Computed values

crystal & symmetry & system & theory & remark & result & experiment \\
\hline
titanium monophosphide & #225 & - & HISS & - & cell volume per atom 14.9 Å³/atom & - \\
ordered HfTa$_{0.5}$Nb$_{0.5}$Ge & #115 & - & PBEsol & - & C$_{33}$ 340.0 GPa; C$_{44}$ 88.84 GPa; Drude ħω_p (rms average over x, y and z) 3.979 eV; intraband plasma energy for polarisation parallel to the basal plane 4.467 eV; Drude plasma energy ħω_p along the c axis 2.755 eV; orientation-averaged ρλ product 18.65 10⁻¹⁶ Ω m² & - \\
PdSe$_{2}$F & #20 & - & PBEsol & - & density of electronic states g(E) within roughly 0.2 eV on either side of the Fermi level 0.546 states/eV per atom; G$_{Hill}$ 12.68 GPa; E$_{VRH}$ 36.01 GPa; Poisson's ratio (Hill) 0.420; isotropic aggregate V$_{P}$ 3.800 km s⁻¹; polycrystalline transverse sound velocity 1.410 km s⁻¹ & - \\
VMnGa intermetallic & #107 & -0.75% axial strain in the [001] direction & PET-OMat-S (machine-learned potential) & without LO-TO splitting & highest-frequency Γ mode without LO–TO splitting 313 1/cm & - \\
beryllium mercury cadmium telluride (BeHgCdTe$_{3}$) & #44 & - & MACE-MPA-0 (machine-learned potential) & - & softest optical mode frequency at q = 0 (negative if unstable) 26.81 1/cm & - \\
aluminum diboride & #191 & - & SG4 & - & softest optical mode frequency at q = 0 (negative if unstable) 309.6 1/cm & - \\
barium lithium gold arsenide (Ba$_{2}$LiAuAs$_{2}$) & #187 & - & r²SCAN & - & density 6.350 g/cc; ⟨d$_{NN}$⟩ 2.924 Å; cell length a 4.590 Å; lattice parameter c 9.008 Å; average distance from the Li site to its 3 nearest neighbors 2.650 Å & - \\
Na$_{2}$MgSbH & #123 & - & rev-vdW-DF2 & - & density of electronic states g(E) within roughly 0.2 eV on either side of the Fermi level 0.154 states/eV per atom & - \\
ordered GaSbTe$_{0.5}$S$_{1.5}$Se & #1 & - & revTPSS & doubtful: it includes the strain energy of another functional's geometry & formation enthalpy -0.33 eV per atom & - \\
KMgPCl6 & P312 & +3.6% biaxial strain in the (10-10) plane & LDA & - & average ε$_{∞}$ 3.164; n$_{∞}$ (orientational average) 1.779 & - \\
zinc bismuth fluoride (ZnBi$_{2}$F$_{8}$) & #12 & - & B1WC & - & computed direct band gap 6.103 eV & - \\
Ir7Sn & Fm-3m & - & r²SCAN & - & cell volume per atom 14.8 Å³/atom & - \\
CaMgZn$_{2}$Al intermetallic & #119 & -1.5% (001) biaxial strain & PET-OMat-S (machine-learned potential) & - & elastic strain energy 1.886 meV atom⁻¹; avg. in-plane stress (+ = tension) -1.028 GPa & - \\
LaRhAsF & P4/nmm & - & PBEsol & - & cell volume per atom 17.3 Å³/atom & - \\
ZrCu$_{5}$Ga intermetallic & #123 & - & r²SCAN & - & density of electronic states g(E) within roughly 0.2 eV on either side of the Fermi level 0.376 states/eV per atom & - \\
CuGaSiSe$_{4}$ & #82 & - & PET-MAD-S 1.6 (machine-learned potential) & - & C$_{44}$ 38.94 GPa; Poisson's ratio (Hill) 0.252; isotropic aggregate V$_{P}$ 4.018 km s⁻¹; polycrystalline transverse sound velocity 2.314 km s⁻¹; θ$_{D}$ from elastic constants 267.8 K & - \\
AgAu$_{2}$In intermetallic & #123 & - & PBEsol & - & density of electronic states g(E) within roughly 0.2 eV on either side of the Fermi level 0.258 states/eV per atom; mean Fermi velocity ⟨v$_{F}$⟩ 12.08 10⁵ m/s; G$_{Hill}$ 19.29 GPa; E$_{VRH}$ 55.07 GPa; C$_{11}$ 162.2 GPa; C$_{12}$ 86.69 GPa & - \\
copper aluminum tin selenide (CuAlSnSe$_{4}$) & #82 & -1% (001) biaxial strain & HSE06 & - & lattice strain Δd/d$_{0}$ of the (001) planes 0.940 % & - \\
Ni$_{3}$CuSn$_{2}$ intermetallic & #191 & - & WC & - & computed bandgap energy 0.00 eV & - \\
ordered Zr$_{2}$Ge$_{0.5}$Si$_{0.5}$ & #97 & -4.5% (100) biaxial strain & PBEsol & without LO-TO splitting & highest-frequency Γ mode without LO–TO splitting 367 1/cm & - \\
Al$_{3}$BN$_{2}$P$_{2}$ & #115 & +1.6% (001) biaxial strain & optB88-vdW & without LO-TO splitting & highest-frequency Γ mode without LO–TO splitting 689 1/cm & - \\
Cr$_{2}$Ga intermetallic & #139 & - & PET-OMat-S (machine-learned potential) & - & formation enthalpy -0.03 eV per atom & - \\
ordered Mg$_{0.75}$Hg$_{0.25}$S & #215 & - & GAM & - & cell volume per atom 24.1 Å³/atom & - \\
RbLaS2 & R3m & on the lattice of CsLaS2 & PBEsol & - & computed bandgap energy 2.68 eV & RbLaS2 (R-3m): band gap 3.84 eV (doped, band edge in photoluminescence excitation) \\
magnesium zinc oxide (MgZn$_{2}$O$_{3}$) & #25 & - & PBEsol & - & softest optical mode frequency at q = 0 (negative if unstable) 69.00 1/cm; average lattice thermal conductivity at 300 K 26.15 W/m·K; directionally averaged lattice thermal conductivity at 300 K without isotope scattering 28.04 W/m·K & - \\
Ti$_{2}$AuC MAX phase & - & - & PBEsol & - & room-temperature resistivity 47.5 μΩ·cm & - \\
LaHg$_{3}$Al intermetallic & #107 & -1% (001) biaxial strain & HSE06 & without LO-TO splitting & highest-frequency Γ mode without LO–TO splitting 302 1/cm & - \\
B$_{4}$P$_{3}$N & #44 & +3% (010) biaxial strain & GW (G₀W₀@HSE06) & - & computed bandgap energy 1.18 eV & - \\
yttrium rhodium gallium carbide (YRh$_{2}$Ga$_{2}$C) & #69 & - & PBEsol & - & density of electronic states g(E) within roughly 0.4 eV on either side of the Fermi level 0.617 states/eV per atom; highest phonon frequency at q = 0 for the cell used in the calculation 839.4 1/cm & - \\
Ti$_{2}$MoAu intermetallic & #225 & - & r²SCAN+SOC & - & density of electronic states g(E) within roughly 0.2 eV on either side of the Fermi level 0.882 states/eV per atom; mean Fermi velocity ⟨v$_{F}$⟩ 3.082 10⁵ m/s & - \\
AlB$_{7}$P$_{8}$ & #156 & - & PET-OMat-S (machine-learned potential) & - & isotropic aggregate V$_{P}$ 10.14 km s⁻¹; polycrystalline transverse sound velocity 6.463 km s⁻¹; θ$_{D}$ from elastic constants 903.5 K & - \\
ordered Sn$_{0.125}$Si$_{0.875}$ & #115 & -0.5% (001) biaxial strain & HSE12s & - & computed bandgap energy 0.80 eV & - \\